Q: What does SevenNet-0 (machine-learned potential) give for monoclinic Co3 Ni4 Pd1 (C2/m, No. 12) (-1% equibiaxial strain in (100))?
A: The energy relative to the unstrained cell is 1.391 meV/atom and the mean in-plane stress, positive in tension is -1.975 GPa.

Task: estimate the r²SCAN result for tetragonal Fe1 Ni1 Pt6 (P4/mmm, No. 123) (-1% equibiaxial strain in (001)).
Answer: net magnetic moment 0.78 μB per atom

Task: estimate the r²SCAN result for A15 V3Ir (Pm-3n, No. 223) (+2.4% biaxial (110) strain at constant perpendicular cell length).
Answer: mean distance to the nearest neighbour 2.479 Å, shortest distance from V to its first shell of neighbours 2.405 Å and longest distance from V to its first shell of neighbours 2.988 Å

Task: estimate the r2SCAN+rVV10 result for CoNi2Ag3Al6 (Pm).
Answer: net magnetic moment 0.06 μB per atom

Q: What does HSE give for orthorhombic Co1 Hf2 Zr1 (Cmc21, No. 36) (-0.8% uniaxial strain parallel to [100])?
A: The density of states within about 0.2 eV of the Fermi level is 0.766 states/eV per atom, the energy relative to the unstrained cell is 0.586 meV/atom and the uniaxial stress, positive in tension is -1.388 GPa.

Q: What does GGA-PBEsol give for cubic Nb1 Pt2 (Fd-3m, No. 227)?
A: The formation energy is -0.31 eV per atom.

Task: estimate the HSE result for orthorhombic Hf3 Ni1 P1 (Cmcm, No. 63).
Answer: density of states within about 0.2 eV of the Fermi level 0.301 states/eV per atom

Q: What does LDA give for trigonal Mo1 Re1 Se6 Ti1 (P3m1, No. 156)?
A: The density of states within about 0.2 eV of the Fermi level is 0.492 states/eV per atom and the largest spin moment on one atom is 0.000 μB.

Q: What does GGA-PBEsol give for trigonal ordered Mg0.5Zn1.5NiSi (P3m1, No. 156)?
A: The formation energy is -0.28 eV per atom.

Q: What does GGA-PBEsol give for tetragonal K1 Li1 O4 S1 (I-4, No. 82) (constrained to the LiAgSO4 lattice)?
A: The mean distance to the nearest neighbour is 1.679 Å and the mean distance from the K site to its 4 nearest neighbours is 2.549 Å.

Measurements on NiAl3 (Pnma) find a band gap of 0 eV (metallic, no gap).
Task: estimate the GGA-PBEsol result for hexagonal nickel trialuminide (P63/mmc, No. 194).
Answer: calculated band gap 0.00 eV

Q: What does LDA give for trigonal Be1 Cd1 Hg1 Se3 (P3m1, No. 156)?
A: The volume is 23.7 Å³ per atom.

Task: estimate the GGA-PBEsol result for orthorhombic Cr1 Hf2 Mo1 N2 (Amm2, No. 38) (remark: doubtful).
Answer: spin polarisation near the Fermi level 12.92 %

Measurements on CuInS2 (I-42d) find an electron mass of 0.16 m_e.
Task: estimate the r²SCAN result for CuAu-type copper indium sulfide.
Answer: mean electron effective mass 0.08 electron masses

Task: estimate the SCAN result for hexagonal Pt3 Ta4 (P6/mmm, No. 191) (remark: doubtful: it includes the strain energy of another functional's geometry).
Answer: formation energy -0.64 eV per atom

Q: What does GGA-PBEsol give for Mg2InSbO6 (R3) (+1% uniaxial strain along [0001])?
A: The onset of strong absorption (10 per μm) is 3.417 eV, the reflectance at 589 nm is 13.55 %, the refractive index at 589 nm is 2.165, the extinction coefficient at 589 nm is 0.000, the refractive index at 193 nm is 1.995 and the extinction coefficient at 193 nm is 0.728.